Computed values

compound, space group, case, theory, remark, result, lab value
Ca3GeO, "Imma, No. 74", (001)-plane biaxial strain: +2.25%, r2SCAN+D3(BJ), -, "energy relative to the unstrained cell 9.384 meV/atom; mean in-plane stress, positive in tension 3.137 GPa", -
CsCl-type CsI, Pm-3m, -, r2SCAN, without LO-TO splitting, top optical phonon 58 cm⁻¹, highest zone-centre phonon 63.71 cm⁻¹ (measured phonon dispersion)